Q: What does GGA-PBEsol give for ScZr2Ni2 (space group P4/mbm)?
A: The elastic constant C$_{33}$ is 181.3 GPa, the elastic constant C$_{44}$ is 42.32 GPa, the ν$_{VRH}$ is 0.371, the isotropic aggregate V$_{P}$ is 5.086 km s⁻¹, the polycrystalline transverse sound velocity is 2.304 km s⁻¹ and the θ$_{D}$^el is 299.7 K.

Task: estimate the r²SCAN result for an In substitutional on Hg (site 1 of 2) in Hg2 S5 Se1 Zn4 (space group P3m1) (on 1 of 6 sublattice sites).
Answer: a 3.947 angstrom, lattice parameter c 19.83 angstrom, ⟨d⟩ from the doped site to its 4 NNs 2.504 angstrom and relative change in volume per atom 0.889 %

Task: estimate the PBEsol+DMFT result for Be substituting for Mg in CaMgRuH6 (space group F-43m) (1 in 8).
Answer: largest screened d-shell local moment in the paramagnetic phase 0.039 μ_B and largest unscreened (instantaneous) d-shell local moment 1.208 μ_B

Q: What does r²SCAN give for an Al substitutional on Zn in Au7 Zn1 (space group Fm-3m) (on 1 of 4 sublattice sites)?
A: The energy of substitution is -0.2 eV.

Q: What does HLE16 give for a neutral H interstitial defect in Ba3 Cu2 Rb2 S10 Sb2 (space group C2/m) (38-atom simulation cell)?
A: The net spin magnetization integrated over the cell is 1.001 μ_B and the maximum local spin moment is 0.123 μ_B.

Task: estimate the PBEsol+DMFT result for Y substituting for Ca in BaCaMn2O5 (space group P4/mmm) (1 in 4) (remark: not the ground state).
Answer: largest screened d-shell local moment in the paramagnetic phase 3.954 μ_B and largest unscreened (instantaneous) d-shell local moment 4.052 μ_B

Task: estimate the r2SCAN+SOC result for a Bi1 Ir1 Y1(10-10) slab (space group P-62m) (t$_{film}$ = 19.7 Å).
Answer: D(E) averaged from about 0.2 eV below to about 0.2 eV above E$_{F}$ 0.469 states/eV per atom

Q: What does HSE give for Fe4 Si2 Zr1 (space group P4$_{2}$/mnm)?
A: The calculated bandgap energy is 0.0 eV.

Q: What does GGA-PBEsol give for the (010) surface of V3Cr (space group Immm) (4.1 Å film)?
A: The work function φ is 4.7 eV.

Task: estimate the PET-OMAD-S (machine-learned potential) result for La2 Pt3 Rh1 Si4 (space group P-4m2).
Answer: formation energy from the elements -1.2 eV per atom

Task: estimate the GGA-PBEsol result for a Rb substitutional on K in potassium hydrosulfide (KHS) (space group R3m) (on 1 of 12 sublattice sites).
Answer: energy of substitution 0.0 eV

Task: estimate the HSE result for Hf substituting for W in NiWO4 (space group P2/c) (1 in 4) (remark: not the ground state; doubtful: the cell isn't fully relaxed).
Answer: calculated width of the largest electronic gap close to E$_{F}$ 1.377 eV, calculated energy gap between occupied and unoccupied states 0.000 eV, net spin magnetization integrated over the cell 6 μ_B and maximum local spin moment 1.721 μ_B
In the lab, undoped NiWO4 (wolframite, P2/c) shows a band gap of 2.97 eV.

Q: What does PBEsol+U give for a Ga substitutional on Mg in Mg6 O8 Ti1 (space group Fm-3m) (Ga doping level: 16.7%)?
A: The net spin magnetization integrated over the cell is 1 μ_B and the maximum local spin moment is 0.639 μ_B.

Q: What does GGA-PBEsol give for rock-salt plutonium monoantimonide?
A: The D(E) averaged from about 0.4 eV below to about 0.4 eV above E$_{F}$ is 3.587 states/eV per atom, the degree of spin polarisation around E$_{F}$ is 94.27 % and the maximum local spin moment is 4.842 μ_B.
In the lab, it shows an ordered moment of 0.75 μB (single crystal, for Pu, neutron diffraction).

Q: What does optB88-vdW give for S3 Se1 Sn4 Te4 (space group Cm)?
A: The D(E) averaged from about 0.4 eV below to about 0.4 eV above E$_{F}$ is 0.410 states/eV per atom.

Task: estimate the HSE result for a Rb substitutional on Sr in tetragonal strontium hafnate (space group I4/mcm) (on 1 of 8 sublattice sites) (remark: doubtful).
Answer: net spin magnetization integrated over the cell 1 μ_B